Computed values

Compound & Symmetry & Case & Functional & Remark & Result & lab value \\
\hline
monoclinic Mg2Ta4Se3S5 & Pm & - & DFT (r2SCAN) & - & cell volume per atom 19.0 Å^3/atom & - \\
monoclinic CuAg2TaSSe3 & Cm & - & DFT (r2SCAN) & - & calculated density 5.641 g/cm^3; mean NN distance 2.407 Å; unit-cell edge length a 8.775 Å; length of lattice vector b 8.567 Å; lattice parameter c 5.714 Å; angle between the a and c axes of the conventional cell 91.74 degrees & - \\
orthorhombic ordered Hf0.25Zr0.75Bi & Pmmn & neutral Zr_Hf, 32-atom cell, chemical potentials of the pure elements & vdW-DF-C09 & doubtful: it includes the strain energy of another functional's geometry & E_form -0.43 eV & - \\
monoclinic La3Co2Ga3 & C2/m & - & DFT (PBEsol) & - & computed band-gap energy 0.00 eV & - \\
high-temperature hexagonal BaAl2O4 & - & As_O (5-fold site), with 3.12% arsenic & hybrid DFT (HSE06) & - & computed widest band gap in the vicinity of the Fermi level 2.456 eV; computed gap between the highest occupied and lowest unoccupied levels 1.653 eV; total magnetization of the cell 1 μB; largest atomic spin magnetic moment 0.438 μB & BaAl2O4 (P63): optical gap 6.5 eV (roughly, at 10 K, by ultraviolet excitation spectroscopy, on a powder) \\
monoclinic AlInGa10P8As4 & Cm & - & SevenNet-0 (machine-learned potential) & - & longitudinal acoustic velocity (polycrystalline average) 4.993 km/s; polycrystalline transverse sound velocity 2.600 km/s; θD^el 308.5 K & - \\
Ir2Pt & I4/mmm & (100) surface, 5.5 Å film & DFT (PBEsol) & - & work function φ 5.24 eV & - \\
orthorhombic ordered Bi2Te0.5S2.5 & Pmn2_1 & - & rev-vdW-DF2 & - & formation energy referenced to the Pnma phases of Bi2S3 and Bi2Te3 26.59 meV/atom & - \\
tetragonal ZrIrGa5 & P4/mmm & neutral Ir_Ga (11-fold site), simulation box of 28 atoms & DFT (r2SCAN) & - & mean radial shift ⟨Δr⟩ of the defect's first neighbours (negative if inward) -0.079 Å; max. displacement of host atoms 0.306 Å & - \\
cubic UNi4Zn & F-43m & Mg_Zn, 1 out of 4 & DFT (PBEsol) & - & substitutional energy 0.26 eV & - \\
wurtzite MnTe & P6_3mc & - & DFT (PBEsol) & not the ground state & net magnetic moment μ 2.47 μB/atom & - \\
Ca2Ag4Al5 & Fmmm & neutral Ca vacancy, 33-atom cell, from the pure elements & vdW-DF2 & doubtful: it includes the strain energy of another functional's geometry & E_form 1.90 eV & - \\